DFT results

Formula; Space group; Case; lab value; Method; Result
Li2GeTeO6; R3; biaxial ε_∥ = +1%, (0001) plane; unstrained Li2GeTeO6 (R3): band gap 4.65 eV (powder, diffuse reflectance); DFT-PBEsol; theoretical min. direct gap 1.664 eV
tetragonal PbTiO3; P4mm; +2.4% biaxial strain in the (001) plane, other dimensions held; -; PBEsol+U; "strain energy per atom 15.00 meV per atom; avg. in-plane stress (+ = tension) 7.588 GPa"
ordered Sn0.125Ge0.125Si0.75; R3m; -; -; GFN1-xTB (tight binding); volume per atom 23.2 Å³/atom
In4P2NSb; R3m; +0.5% biaxial strain in the (0001) plane; -; DFT (r2SCAN); "D(E) averaged from about 0.2 eV below to about 0.2 eV above E_F 0.104 states/eV per atom; strain energy per atom 0.350 meV per atom; avg. in-plane stress (+ = tension) 0.589 GPa"